Simulation summary

Cr4Ru (space group I4/m), -1% biaxial strain in the (001) plane | DFT (PBEsol) (remark: without LO-TO splitting) | top optical phonon 320 cm⁻¹
Ag3PS4 (space group Pmn2_1), +1.5% biaxial strain in the (001) plane, other dimensions held | vdW-DF3-opt1 | calculated smallest direct gap 0.878 eV [experiment: unstrained Ag3PS4 (Pmn21): optical gap 2.43 eV (at room temperature, by diffuse reflectance)]
LiNbO3-type LiTaO3, -0.8% biaxial strain in the (10-10) plane | HSE06 hybrid DFT | calculated band gap 5.44 eV [experiment: unstrained LiTaO3 (R3c): band gap 4.6 eV]
C54 TiGe2 (space group Fddd), -2% biaxial strain in the (100) plane | DFT-LDA | volume 14.8 Å³ per atom [experiment: unstrained TiGe2 (Fddd): volume 15.97 Å³/atom (diffraction)]
SmAg2In (space group I4/mmm) | LDA+U | net moment 0.00 μB per atom
Pt2MgGa (space group P4/mmm) | TM | volume 15.0 Å³ per atom
AgCdGaSe3 (space group Cm), on the lattice of AgCdInSe3 | r2SCAN meta-GGA | calculated band gap 0.15 eV
Ga2O3 (space group C2/m) | PET-OMat-S (machine-learned potential) | volume 11.5 Å³ per atom